Simulation summary

compound & space group & system & functional & remark & net spin moment [Bohr magnetons per atom] & lab value \\
\hline
CoV$_2$S$_6$ & No. 12 & in the unit cell of MnV$_2$S$_6$ & MVS & - & 0.12 & - \\
CaOsRuO6 & P312 & - & TASK & doubtful & 0.00 & - \\
B2 Co3 Ho1 & P6/mmm & under uniaxial strain of +3% in the [11$\bar{2}$0] direction & GGA-PBEsol & - & 0.70 & unstrained B2 Co3 Ho1 (P6/mmm): saturation moment per atom = 1.627 μB (magnetization at 4.2 K up to 7 T) \\
CoNiAgIr & Pmm2 & -1% uniaxial strain along [010] & r²SCAN & - & 0.92 & - \\
KCoO2 & P4/nmm & +2% biaxial strain in the (001) plane & LDA+U & not the ground state & 1.00 & - \\
FeMnNi & No. 107 & - & DFT-LDA & doubtful & 0.19 & - \\
CdCo3O4 & P-4m2 & - & MS1 & not the ground state & 1.12 & - \\
NiMoF6 & R-3 & - & PBEsol0 & - & 0.00 & - \\
VSeCl & No. 11 & - & HSE06+D3(BJ) & doubtful: the cell isn't fully relaxed & 0.67 & - \\
TiMnRu$_2$ & No. 123 & - & r2SCAN-L & - & 0.81 & - \\
TaNi & No. 123 & in the unit cell of TaPt & r²SCAN & - & 0.15 & - \\
MnFe$_3$ & No. 221 & - & DFT-LDA & doubtful & 0.17 & - \\